Calculated properties

r²SCAN run on SrIrZn2 in R3m (remark: without LO-TO splitting) finished: highest-frequency Γ mode without LO–TO splitting = 227 cm-1
SevenNet-0 (machine-learned potential) run on BaSrZnMoO6 in F-43m finished: shear modulus (VRH average) = 44.17 GPa, E_VRH = 118.2 GPa, C11 = 164.2 GPa, C12 = 100.4 GPa, C44 = 54.91 GPa, VRH Poisson's ratio = 0.338
r²SCAN run on Mg4IrPtSi2 in P-6m2 finished: ab-plane electron-phonon resistivity at 300 K = 5.624 μΩ-cm, electron-phonon coupling parameter = 0.175, mean free path l_e of conduction electrons at 300 K = 26.23 nm
SevenNet-l3i5 (machine-learned potential) run on Ti2Ag in I4/mmm, -1% uniaxial strain along [001] finished: lowest zone-centre optic mode frequency (negative when imaginary) = 107.5 cm-1
PBEsol run on Mg2Sb2S4BrCl in Cm (remark: without LO-TO splitting) finished: highest-frequency Γ mode without LO–TO splitting = 348 cm-1
WC run on Mg2ScSn in P4/mmm, +1.2% biaxial strain in the (001) plane finished: cell volume per atom = 22 Å^3/atom
HSE06 run on α-B, +1.5% uniaxial strain along [11-20] finished: calculated bandgap = 2.2 eV; vs experimental value: unstrained B (phase not stated): band gap 1.55 eV (298 K)
HISS run on CsZn4BiAs2 in P4/mmm (remark: doubtful) finished: calculated minimum direct band gap = 0.352 eV
PET-OMAD-S (machine-learned potential) run on GaAl3As3Sb in R3m finished: lowest zone-centre optic mode frequency (negative when imaginary) = 71.09 cm-1, lattice thermal conductivity (κ_xx + κ_yy + κ_zz)/3 at 300 K = 30.82 W m-1 K-1, in-plane (⊥ c) lattice thermal conductivity at 300 K = 29.34 W m-1 K-1, κ_L along the c axis at 300 K = 33.77 W m-1 K-1, average lattice thermal conductivity of the isotopically pure crystal at 300 K = 31.18 W m-1 K-1
HSE06 run on YPt4CuGa2 in P4/mmm (remark: doubtful: it includes the strain energy of another functional's geometry) finished: ΔH_f = -0.8 eV atom⁻¹
PBEsol run on SrZnAl2O5 in C2 finished: hole conductivity effective mass (directional harmonic mean) = 2.089 mₑ, shear modulus (VRH average) = 30.02 GPa, E_VRH = 82.19 GPa, VRH Poisson's ratio = 0.369, polycrystalline longitudinal elastic wave velocity v_l = 5.742 km/s
PBEsol run on MgGa4As4Se in R3m (remark: without LO-TO splitting) finished: highest-frequency Γ mode without LO–TO splitting = 330 cm-1
PET-MAD-S 1.6 (machine-learned potential) run on WPt2In in P4/mmm finished: C44 = 43.93 GPa, VRH Poisson's ratio = 0.349, polycrystalline longitudinal elastic wave velocity v_l = 3.881 km/s, polycrystalline shear wave velocity = 1.867 km/s, elastic Debye temperature θ_D = 245.4 K
PBEsol run on NiCu2Pt in P4/mmm finished: ρ × λ (directional average) = 6.563 10⁻¹⁶ Ω m², bulk resistivity × MFP, basal plane = 5.780 10⁻¹⁶ Ω m², product of resistivity and electron mean free path along the c direction = 9.002 10⁻¹⁶ Ω m², VRH Poisson's ratio = 0.352, polycrystalline longitudinal elastic wave velocity v_l = 4.843 km/s, polycrystalline shear wave velocity = 2.314 km/s
r²SCAN run on Y2ScZn in P4mm finished: bulk resistivity at room temperature = 97 μΩ-cm
HSE06 run on BaMgOS in P6_3mc finished: ΔH_f = -2.3 eV atom⁻¹
SOGGA11 run on AlInN2 in P-4m2, +3% uniaxial strain along [100], other dimensions held (remark: without LO-TO splitting) finished: highest-frequency Γ mode without LO–TO splitting = 602 cm-1
LDA run on SiC2N4 in Pn-3m, at 4 GPa finished: calculated bandgap = 4.3 eV
PBEsol run on L11 PdPt finished: bulk resistivity at room temperature = 8 μΩ-cm
PBEsol run on ε-Ti2N in P42/mnm, -1.5% uniaxial strain along [110] finished: cell volume per atom = 12 Å^3/atom; vs experimental value: unstrained Ti2N (P42/mnm): volume 12.37 Å³/atom (diffraction)
HSE06+BSE run on LiAl2NbO6 in R3 finished: lowest direct exciton binding energy = 1.128 eV, optical gap (lowest bright exciton) = 4.162 eV, 589 nm refractive index with excitonic contributions included = 2.112
Stillinger-Weber (force field) run on HgCd3S2Te2 in P3m1 finished: shear modulus (VRH average) = 23.58 GPa, E_VRH = 60.87 GPa, C11 = 76.18 GPa, C12 = 31.48 GPa, C13 = 32.35 GPa, C33 = 92.92 GPa
r²SCAN run on Pb6CdSe7 in I4/mmm, +1% biaxial strain in the (110) plane finished: elastic strain energy = 2.159 meV/atom, ⟨σ_∥⟩ (tension positive) = 1.157 GPa
BLYP run on LiScNiSi in F-43m finished: cell volume per atom = 14 Å^3/atom